Computed values

When stannite-type CuMn2InSe4 (ε_biax = -1.5% in the (001) plane) is calculated with r²SCAN, the net magnetization is 0.0 μB/atom.
We ran PBEsol on tetragonal Mg-Ce-Sn compound MgCeSn in #139 (ε_biax = +1% in the (100) plane) and found that its net magnetization is 0.3 μB/atom.
We ran PBEsol+SOC on monoclinic Ba3IrO6 (barium iridium oxide) in #12 (remark: not the ground state) and found that its net magnetization is 0.2 μB/atom.
We ran HISS on tetragonal V-Pd-Pt compound VPd2Pt in #123 (ε_biax = -0.8% in the (100) plane) and found that its net magnetization is 0.4 μB/atom.
We ran LDA on tetragonal BaMn2Sb2 (barium manganese antimonide) in #139 (+1% [100] uniaxial strain) (remark: not the ground state) and found that its net magnetization is 1.3 μB/atom.
When tetragonal BaVNiSb2 (barium vanadium nickel antimonide) in #119 is calculated with r²SCAN, the net magnetization is 0.3 μB/atom.
When ilmenite-type NiTiO3 (+3% [1-100] uniaxial strain) is calculated with LDA (remark: not the ground state), the net magnetization is 0.4 μB/atom. When unstrained NiTiO3 (R-3) is measured, the saturation moment per atom is 0.446 μB (in a saturating field, 1.5 K, pulsed-field magnetisation).
We ran PBEsol on orthorhombic Eu2Au4ZnGaIn2 in #21 and found that its net magnetization is 1.4 μB/atom.
We ran r²SCAN on rhombohedral NiPtF6 (nickel platinum fluoride) in #148 (ε_biax = -1.5% in the (10-10) plane) and found that its net magnetization is 0.2 μB/atom. In experiments on unstrained NiPtF6 (LiSbF6 type, R-3), the saturation moment per atom is 0.136 μB (4.2 K, magnetization vs 1/H).
We ran LDA on monoclinic Cr2GaC (chromium gallium carbide) in #12 and found that its net magnetization is 0.4 μB/atom.
We ran r²SCAN on cubic ordered Zr0.5Ti0.5Zn2 in #216 ((001) in-plane biaxial strain of +2.25%, no out-of-plane cell relaxation) and found that its net magnetization is 0.4 μB/atom.
We ran HISS on monoclinic Na-Ni-Pd compound Na4Ni3Pd3 in #8 (remark: doubtful: the cell isn't fully relaxed) and found that its net magnetization is 0.3 μB/atom.
We ran PBEsol on Co4Hf3V in Im-3m and found that its net magnetization is 0.6 μB/atom.
When monoclinic RbFeS2 (rubidium iron sulfide) in #15 is calculated with GAM, the net magnetization is 0.0 μB/atom.
When hexagonal Cd2MnTe3 (cadmium manganese telluride) in #186 is calculated with LDA (remark: not the ground state), the net magnetization is 0.8 μB/atom.
We ran LDA on tetragonal AgMn2GaTe4 (silver manganese gallium telluride) in #121 (at the lattice parameters of AgMn2InTe4) and found that its net magnetization is 0.0 μB/atom.
We ran HSE06 on CoPd5 in P-62m and found that its net magnetization is 0.7 μB/atom.
We ran r²SCAN on tetragonal Ti3NbMoSi3 (titanium niobium molybdenum silicide) in #99 (at the lattice parameters of Ti3NbMoAl3) and found that its net magnetization is 0.2 μB/atom.
When rhombohedral NiSnF6 (nickel tin fluoride) in #148 is calculated with DD-r2SCANH, the net magnetization is 0.2 μB/atom.
When ScMnNiPt in F-43m (on the lattice of ScMnRhPt) is calculated with HSE06, the net magnetization is 1.5 μB/atom.
When monoclinic Rb4RhO4 (rubidium rhodium oxide) in #12 is calculated with r2SCAN+rVV10, the net magnetization is 0.3 μB/atom.
We ran r²SCAN on Co2Pt8ZnCd in I4/mmm (at 15 GPa) and found that its net magnetization is 0.5 μB/atom.
We ran r²SCAN on orthorhombic Mn-Mo compound Mn2Mo in #69 (remark: doubtful) and found that its net magnetization is 1.7 μB/atom.
We ran LDA on monoclinic Hf2TaVS4Se4 in #12 and found that its net magnetization is 0.1 μB/atom.